Computed values

DFT-PBE predicts that a (010) slab of orthorhombic TiSiO4 (titanium orthosilicate) (space group Cmmm, No. 65) (9.5 Å thick layer) has an EA of 6.7 eV.
As measured, CuSbS2 (Pnma) has a formation enthalpy of -119 kJ/mol (298 K, EMF). DFT-PBEsol gives orthorhombic CuSbS2 (copper antimony disulphide) (space group Pnma, No. 62) an E_f of -0.3 eV atom⁻¹.
r2SCAN+D3(BJ) gives a 2D sheet of hexagonal MoPI (space group P63mc, No. 186) (number of layers: 2) (remark: doubtful) an E_vac − E_F of 3.3 eV.
LDA (VWN) gives a (110) slab of orthorhombic PtNiAl2 (space group Pmmm, No. 47) (8.5 Å thick layer) (remark: doubtful: it includes the strain energy of another functional's geometry) a surface energy of 1.6 J m-2.
Experimentally, bulk InN (zincblende, F-43m) has a band gap of 0.61 eV (direct). DFT-HSE06 gives a (110) slab of cubic InN (indium mononitride) (space group F-43m, No. 216) (8.8 Å thick layer) a theoretical band gap E_g of 1.2 eV.
PBEsol+D3(BJ) gives cubic Mg2PbO4 (space group Fd-3m, No. 227) a conduction-band effective mass of 0.10 m0.
DFT-PBE gives a (001) film of NiSi (about 8 Å thick) a cell parameter a of 3.341 Å, a lattice constant b of 5.196 Å, a mean nearest-neighbor separation of 2.284 Å and a distance between the outermost atomic planes of 7.172 Å.
PET-OMat-S (machine-learned potential) gives Th2FeReB8 (space group Amm2) a Hill-averaged shear modulus G_H of 166.7 GPa, a Young's modulus (Voigt–Reuss–Hill average) of 399.2 GPa, a maximum phonon frequency at Γ (simulation cell) of 910.4 cm^-1, an energy relative to the composition-weighted average of ThReB4 and ThFeB4 in their Cmmm forms of 4.109 meV/atom, a Hill-averaged Poisson ratio of 0.197 and an isotropic aggregate V_P of 6.605 km/s.
DFT-PBEsol predicts that rhombohedral VCrTe3 (space group R-3, No. 148) has a theoretical band gap E_g of 0.0 eV.
HSE06@PBE predicts that a 2D sheet of monoclinic WTeS (space group C2/m, No. 12) (1 layer thick) has a theoretical direct gap E_g,dir of 1.913 eV.
Measurements on YTaO4 (C2/c) find a band gap of 5.0 eV (transmittance). PBE0@PBE gives M-YTaO4 (space group C2/c) a theoretical direct gap E_g,dir of 6.760 eV.
PBEsol+D3 predicts that a (11-20) slab of trigonal InAlN2 (space group P3m1, No. 156) (9.8 Å thick layer) has an EA of 4.2 eV.
PET-OMat-S (machine-learned potential) gives the Cd_{Sc} defect (site 2 of 3) in trigonal ScYN2 (space group P3m1, No. 156) (1 in every 9 substituted) a ΔE_sub of 5.5 eV.
PBE+D3(BJ) predicts that a sheet of InGaSeTe (space group R3m) (2 layers) has a cleavage energy of 0.3 J m-2.
DFT-PBE predicts that the neutral v_{Ga} defect in trigonal GaAl5As6 (space group P3m1, No. 156) (48 atoms per supercell) (remark: doubtful: the moment doesn't fit the electron count, so bands are partly filled on this k-mesh) has a theoretical largest gap near E_F of 0.907 eV and a theoretical ε(lowest unoccupied) − ε(highest occupied) of 0.000 eV.
DFT-PBE gives a (010) slab of orthorhombic GeSiO4 (space group Cmmm, No. 65) (15.3 Å thick layer) a surface energy of 1.0 J m-2.